Li2CdSiSe4 [I-4] | HSE06 | calculated minimum direct band gap 3.57 eV | calculated band gap including spin-orbit coupling 3.43 eV
Ca2Hf7O16 [R-3] | r2SCAN | calculated minimum direct band gap 5.00 eV
double perovskite Ca₂LuNbO₆ | HSE06 | calculated minimum direct band gap 5.01 eV | calculated band gap including spin-orbit coupling 4.98 eV
GaSnO₃ [P3̄1m] | HSE06 | calculated minimum direct band gap 2.92 eV | calculated band gap including spin-orbit coupling 2.88 eV
Sr₃Y(BO₃)₃ [R3̄] | HSE06 | calculated minimum direct band gap 6.47 eV | calculated band gap including spin-orbit coupling 6.44 eV
scheelite-type RbIO₄ | HSE06 | calculated minimum direct band gap 4.72 eV | density 3.86 g/cm³ | energy above the convex hull of competing phases 98 meV atom⁻¹; vs experiment: density 3.918 g/cm³ (289 K)
Mg₃WO₆ [P2₁/c] | HSE06 | calculated minimum direct band gap 4.78 eV | calculated band gap including spin-orbit coupling 4.69 eV | density 5.75 g/cm³ | energy above the convex hull of competing phases 64 meV atom⁻¹
Zn₃SeS₂ [Cc] | HSE06 | calculated minimum direct band gap 2.99 eV | calculated band gap including spin-orbit coupling 2.93 eV
ZrMo2O8 [C2/c] | r2SCANh | calculated minimum direct band gap 4.27 eV | calculated band gap including spin-orbit coupling 4.18 eV | density 4.78 g/cm³ | energy above the convex hull of competing phases -12 meV atom⁻¹; vs experiment: density 4.771 g/cm³ (monoclinic, powder, X-ray density, X-ray diffraction)
Cs2Mg3SnP4 [Cm] | HSE06 | calculated minimum direct band gap 0.78 eV | calculated band gap including spin-orbit coupling 0.78 eV | density 3.45 g/cm³ | energy above the convex hull of competing phases 15 meV atom⁻¹
K2SnSb2Se6 [P-3] | HSE06 | calculated minimum direct band gap 1.66 eV | calculated band gap including spin-orbit coupling 1.22 eV
ZnP₄ [P4₁2₁2] | HSE06 | calculated minimum direct band gap 1.54 eV
Gd2B4O9 [P-1] | HSE06 | calculated minimum direct band gap 7.27 eV
Sr₃Ga₂O₆ [I4/mmm] | PBE0 | calculated minimum direct band gap 4.30 eV | calculated band gap including spin-orbit coupling 3.58 eV | density 5.54 g/cm³ | energy above the convex hull of competing phases 38 meV atom⁻¹
CaPtF₆ [R3̄] | HSE06 | calculated minimum direct band gap 4.99 eV
Sr2MoO4 [Cmce] | r2SCAN+U | calculated minimum direct band gap 1.33 eV | calculated band gap including spin-orbit coupling 1.15 eV; vs experiment: Sr2MoO4 (I4/mmm): band gap 0 eV (a metal, no gap)
BaV₂O₆ [C222] | HSE06 | calculated minimum direct band gap 4.57 eV | density 3.89 g/cm³ | energy above the convex hull of competing phases -13 meV atom⁻¹
CuCd₂GaSe₄ [I4̄2m] | HSE06 | calculated minimum direct band gap 1.32 eV | calculated band gap including spin-orbit coupling 1.24 eV | density 5.49 g/cm³ | energy above the convex hull of competing phases 19 meV atom⁻¹
hexagonal FeInO₃ [P6₃/mmc] | HSE06 | calculated minimum direct band gap 3.10 eV
TiTaN₃ [Pnma] | HSE06 | calculated minimum direct band gap 0.70 eV | calculated band gap including spin-orbit coupling 0.54 eV | density 9.32 g/cm³ | energy above the convex hull of competing phases 210 meV atom⁻¹
CuHgSeCl [Pbam] | HSE06 | calculated minimum direct band gap 1.57 eV | calculated band gap including spin-orbit coupling 1.58 eV
Ag₂BeSiS₄ [Pc] | HSE06 | calculated minimum direct band gap 3.59 eV | calculated band gap including spin-orbit coupling 3.55 eV
ordered Hf₀.₂₅Zr₀.₇₅O₂ [P1̄] | HSE06 | calculated minimum direct band gap 5.35 eV
Sr₂ZrO₄ [Pbam] | HSE06 | calculated minimum direct band gap 5.11 eV | calculated band gap including spin-orbit coupling 5.11 eV
LiZnPS₄ [I4̄] | HSE06 | calculated minimum direct band gap 4.26 eV
ZnAlSbTe [R3m] | HSE06 | calculated minimum direct band gap 2.05 eV | calculated band gap including spin-orbit coupling 1.81 eV
CuSe₃Br [Pmna] | HSE06 | calculated minimum direct band gap 1.97 eV
RbB₃O₅ [P2₁2₁2₁] | HSE06 | calculated minimum direct band gap 7.34 eV
10H-ZnS [P63mc] | HSE06 | calculated minimum direct band gap 3.39 eV; vs experiment: ZnS (sphalerite, F-43m): band gap 3.54 eV (298 K)
TlAsO₃ [R3̄] | HSE06 | calculated minimum direct band gap 3.48 eV
NaGeTaO₅ [C2/c] | HSE06 | calculated minimum direct band gap 5.25 eV | density 5.69 g/cm³ | energy above the convex hull of competing phases -25 meV atom⁻¹
Li₂Mg₃Si₂ [R3m] | HSE06 | calculated minimum direct band gap 1.15 eV